DFT results

r²SCAN run on Mg2TiS4 in P-3m1, trigonal finished: volume = 20.9 Å^3/atom
GGA-PBEsol run on Sn3HfO8 in C222, orthorhombic finished: volume = 13.8 Å^3/atom
GGA-PBEsol run on Ti4NiAg in P4/mmm, tetragonal, -1% biaxial strain in the (110) plane finished: volume = 15.3 Å^3/atom
PET-MAD-S 1.6 (machine-learned potential) run on InGeTe2 in Imma, orthorhombic finished: volume = 28.5 Å^3/atom
vdW-DF-cx run on Mo2IrCo in P4/mmm, tetragonal finished: volume = 13.7 Å^3/atom
r²SCAN run on Ti5In4 in I4/mmm, tetragonal finished: volume = 19.0 Å^3/atom
MS1 run on Hf4BP3 in Pm-3m, cubic, at 1.5 GPa finished: volume = 16.7 Å^3/atom
PET-OMAD-S (machine-learned potential) run on Sr2MgS3 in P-3m1, trigonal finished: volume = 23.2 Å^3/atom
MS0 run on In3S4 in C2/m, monoclinic finished: volume = 23.3 Å^3/atom [experiment: In3S4 (Fd-3m): volume = 22.02 Å³/atom (diffraction)]
HSE run on Ta2Mo8AlNi in P-1, triclinic finished: volume = 15.4 Å^3/atom
LDA run on ordered PbS0.25Se0.75 in Cmmm, orthorhombic finished: volume = 26.7 Å^3/atom
r2SCAN+rVV10 run on C5BCl2MnO5 in Fdd2, orthorhombic, at 1 GPa finished: volume = 15.1 Å^3/atom [experiment: C5BCl2MnO5 (Fdd2) at ambient pressure: volume = 17.30 Å³/atom (173 K, diffraction)]